First-principles data

DFT-PBEsol predicts that zinc blende InSb (space group #216) (+2.4% strain along the [111] axis, no transverse cell relaxation) has an energy relative to the unstrained cell of 4.700 meV/atom and a uniaxial stress, positive in tension of 1.813 GPa.

PBE+D3(BJ) gives GaGeSb3SnTe8 (space group #6) (uniaxial strain ε = +2.4% along [010]) (remark: doubtful) an energy relative to the unstrained cell of 1.957 meV/atom.

DFT-PBE predicts that NZr (space group #194) has a density of states within about 0.2 eV of the Fermi level of 0.365 states/eV per atom.

WC predicts that FeO2Sr (space group #123) (NM calculation) has a calculated band gap of 0.0 eV.

DFT-PBEsol predicts that Co2O4Ru (space group #74) has a density of states within about 0.4 eV of the Fermi level of 0.678 states/eV per atom, a spin polarisation near the Fermi level of -25.06 % and a largest spin moment on one atom of 2.289 μB.

DFT (r2SCAN) gives rock-salt NaBr (space group Fm-3m) (at 4.5 GPa) a hole mass (harmonic mean over directions) of 0.891 m_e and a melting point of 1600 K. In the lab, NaBr (cubic, Fm-3m) at ambient pressure shows a melting point of 755 °C.

DFT (r2SCAN) predicts that MoO6W (space group #123) has a volume of 14 Å³/atom.

DFT-PBE predicts that LuScO3 (space group P3m1) has a lattice constant a of 3.484 Å, a lattice constant c of 5.715 Å, a density of 7.404 g/cm³ and a mean distance to the nearest neighbour of 2.159 Å.

GLLB-SC predicts that HfS6SnZr (space group #156) ((0001) in-plane biaxial strain of +2%, no out-of-plane cell relaxation) has a calculated smallest direct gap of 2.567 eV.

HSE06@PBE gives AsKOSi (space group #160) a calculated band gap of 1.3 eV.

DFT-PBEsol predicts that AgPt7 (space group #225) has an energy of formation of 0.0 eV/atom.

DFT-PBEsol predicts that CdHgSe4Zn2 (space group #156) (P3m1 ordering, 20% unlike pairs) has a volume of 25 Å³/atom.

DFT-PBE gives ClNZr2 (space group #187) (under biaxial strain of +1.2% in the (0001) plane) a strain normal to the (0001) plane of -0.500 %.

DFT (r2SCAN) predicts that anti-NiAs-type NNb (uniaxial strain ε = +2.4% along [0001]) has a calculated band gap of 0.0 eV. In the lab, unstrained NNb (δ, cubic, Fm-3m) shows a band gap of 0 eV (a metal, no gap).

DFT-PBEsol predicts that Ga7Te10 (space group #155) (at p = 2 GPa) has a mean electron mass of 0.33 m_e.

DFT-PBE predicts that Ga2NTe (space group R-3m) has a density of states within about 0.2 eV of the Fermi level of 0.395 states/eV per atom and a mean Fermi velocity of 7.499 10⁵ m/s.

DFT-PBE gives Ag3V5P6 (space group I-43m) a net moment of 0.4 μB/atom.

SevenNet-0 (machine-learned potential) gives AlB3N2Sb2 (space group P3m1) a lowest optical phonon at the zone centre (negative if imaginary) of -433.6 cm⁻¹.

PET-OMAD-S+D3(BJ) (machine-learned potential) predicts that Mg5O8Zn3 (space group #160) (under biaxial strain of -1.5% in the (0001) plane) has an energy relative to the unstrained cell of 5.155 meV/atom and a mean in-plane stress, positive in tension of -5.970 GPa.

RPBE gives B20 RuSi ((110) in-plane biaxial strain of +1.5%, no out-of-plane cell relaxation) a calculated smallest direct gap of 0.302 eV. Experiment gives unstrained RuSi (P213) a band gap of 0.26 eV (electrical transport).

DFT-PBEsol gives GeNa4O4 (space group #2) a mean electron mass of 0.40 m_e.

DFT-PBE predicts that a 2D form of Sb2SnTe4 (isotropic in-plane strain of -0.8%) has a mean distance to the nearest neighbour of 3.070 Å, a height between the outermost atoms of 11.22 Å, a shortest distance from Te to its first shell of neighbours of 3.006 Å and a longest distance from Te to its first shell of neighbours of 3.201 Å.

PBE+D3(BJ) gives CdMgTe2 (space group #160) a volume of 34 Å³/atom.

LDA (VWN) predicts that Ag3Au7Bi3Sn2 (space group #156) (at p = 3 GPa) has a density of states within about 0.4 eV of the Fermi level of 0.350 states/eV per atom.